Computed values

Within r2SCAN+U, tetragonal spinel NiCr2O4 (remark: the magnetic order is undecided) is found to have a largest atomic moment of 2.44 μB and a magnetisation of 0.16 T. As measured, NiCr2O4 (I41/amd) has a net moment of 0.0429 μB/atom. As measured, NiCr2O4 (Fddd) has an ordered moment of 1.83 μB (for Ni, 2 K, neutron powder diffraction).

Mn2Nb8O7 (I4/mmm) was studied in r2SCAN, where its largest atomic moment equals 2.30 μB, its magnetisation equals 0.00 T and its size of the spin polarisation at Fermi level equals 0.00 %.

Within r2SCAN+U, a (01-18)-oriented AlCr7O12 surface (R-3) is found to have a surface energy of 1.67 J/m².

MnPt2AsF3 (P-1) was studied in r2SCAN+rVV10, where its volume equals 16.2 Å³ per atom.

TiPt6In (Fm-3m) was studied in r2SCAN, where its net moment equals 0.00 μB per atom.

Bi2NiS5 (P21) was studied in r2SCAN+rVV10, where its net moment equals 0.00 μB per atom.

CoZnPF (P21/c) was studied in r2SCAN+rVV10 (remark: the magnetic order is undecided), where its net moment equals 0.04 μB per atom.

Within r2SCAN, TiNbSn2 (C2) is found to have a net moment of 0.00 μB per atom.

CrMnAlSi3 (Amm2) was studied in r2SCAN, where its computed band gap equals 0.19 eV.

Within r2SCAN, PtIr2O6 (P2/m) (remark: the magnetic order is undecided) is found to have a net moment of 0.00 μB per atom.

BiAl3O6 (P-31m) was studied in r2SCAN+rVV10, where its energy of formation equals -2.72 eV per atom.

SrRh2O4 (I4_1/amd) (spin polarization neglected) was studied in r2SCAN, where its energy of formation equals -1.53 eV per atom.

Within r2SCAN, Co2CuAl3 (P4/mmm) is found to have a net moment of 0.00 μB per atom.

Within r2SCAN, Ba3Gd2O7 (I4/mmm) (remark: the magnetic order is undecided) is found to have a largest atomic moment of 6.61 μB, a magnetisation of 0.65 T, a size of the spin polarisation at Fermi level of 100 % and a lead of parallel spins over the best other order of 2 meV per magnetic atom.

Within r2SCAN, CaTi5Ag (P2_1/m) is found to have a density of 4.52 g/cm³, an energy above competing phases of 106 meV/atom, a cohesive energy of 4.03 eV/atom and a states at Fermi level of 0.74 per eV per atom.

Within r2SCAN, Nb6C (P-1) is found to have an energy of formation of -0.22 eV per atom.

Pd2VGe (P6_3/mmc) was studied in r2SCAN, where its bulk modulus equals 146 GPa.

Ho3Mn3Fe8B4 (P6/mmm) was studied in r2SCAN (remark: 4f moments left out), where its lead of parallel spins with both orders on one structure equals 54.3 meV per magnetic atom, its change of the lead of parallel spins for each 1% more volume equals 0.35 meV per magnetic atom, its excess volume of parallel spins over the opposed order equals 0.18 % and its size of the moments with parallel spins over that in the opposed order equals 1.03.

Within r2SCAN, W5AuBi (P3m1) is found to have an energy of formation of 0.04 eV per atom.

AgMnSbO4F2 (P2_1/c) was studied in r2SCAN+U, where its volume equals 12.2 Å³ per atom.

NaSnBr3 (R3c) was studied in r2SCAN+rVV10, where its bulk modulus equals 14 GPa.

Within r2SCAN, ZnAlAsTe (R3m) is found to have a volume of 25.5 Å³ per atom.

Ni6Fe2O9 (P-31m) was studied in r2SCAN+U, where its net moment equals 0.00 μB per atom.

Within revTPSS, Nb2WMn (Fm-3m) is found to have a density of 11.45 g/cm³ and a states at Fermi level of 0.71 per eV per atom.

Within r2SCAN, Ga2RuO5 (Pc) is found to have a volume of 10.0 Å³ per atom.

Sr5GeAs2 (Pnma) was studied in r2SCAN, where its energy of formation equals -1.06 eV per atom.

Within r2SCAN+U+rVV10, AuCrF7 (P2_1) is found to have a largest atomic moment of 1.57 μB, a magnetisation of 0.00 T and a lead of parallel spins over the best other order of -8 meV per magnetic atom.

BaTiS3 (Pnma) was studied in G0W0 with spin-orbit coupling, where its computed band gap equals 1.11 eV. In the lab, BaTiS3 (hexagonal room-temperature phase, P63cm) shows a band gap of 0.3 eV (300 K, scanning tunnelling spectroscopy).

MgMn2Rh2P4 (P2_1/m) was studied in r2SCAN+rVV10, where its largest atomic moment equals 2.74 μB, its magnetisation equals 0.00 T, its size of the spin polarisation at Fermi level equals 0.00 % and its lead of parallel spins over the best other order equals -50.5 meV per magnetic atom.

LiCo5Mn6Si12N24 (P1) was studied in r2SCAN, where its net moment equals 0.29 μB per atom.

Al3RhO6 (R-3) was studied in r2SCAN+rVV10, where its computed band gap equals 2.76 eV.

Within r2SCAN, CuZr2N3 (R3m) is found to have a density of 5.55 g/cm³, an energy above competing phases of 158 meV/atom and a cohesive energy of 6.19 eV/atom.